Calculated properties

## Tl2BrCl [Fm-3m]
r²SCAN+rVV10 results
cell volume per atom: 29.1 Å³/atom

## Fe3Ir4Al [P-3m1]
r²SCAN results
cell volume per atom: 13.4 Å³/atom

## trimagnesium diphosphide [C2/m]
r²SCAN results
cell volume per atom: 22.5 Å³/atom
measured: Mg3P2 (Pn-3m): volume 20.75 Å³/atom (diffraction)

## Pb6As2S11 [P-3]
r²SCAN+rVV10 results
cell volume per atom: 29.2 Å³/atom

## lithium iron dioxide [I-42d]
HSE06 results
cell volume per atom: 11.0 Å³/atom

## SrPbSiO3(SeO3) [Cm]
r²SCAN results
cell volume per atom: 15.2 Å³/atom

## RbCuSe [P6_3/mmc]
HSE06 results
cell volume per atom: 26.6 Å³/atom

## Li5C3S2 [P-3m1]
PBE results
cell volume per atom: 14.4 Å³/atom

## Zr8O [Fm-3m]
r²SCAN results
cell volume per atom: 20.9 Å³/atom

## Ac3O3I2Cl [P21/m], no spin
r²SCAN+rVV10 results
cell volume per atom: 25.8 Å³/atom

## YWN3 [P212121]
r²SCAN results
cell volume per atom: 12.1 Å³/atom

## dinitrogen tetraoxide [P-1]
r²SCAN+rVV10 results
cell volume per atom: 12.4 Å³/atom
measured: N2O4 (P21/c): volume 13.54 Å³/atom (228 K, diffraction)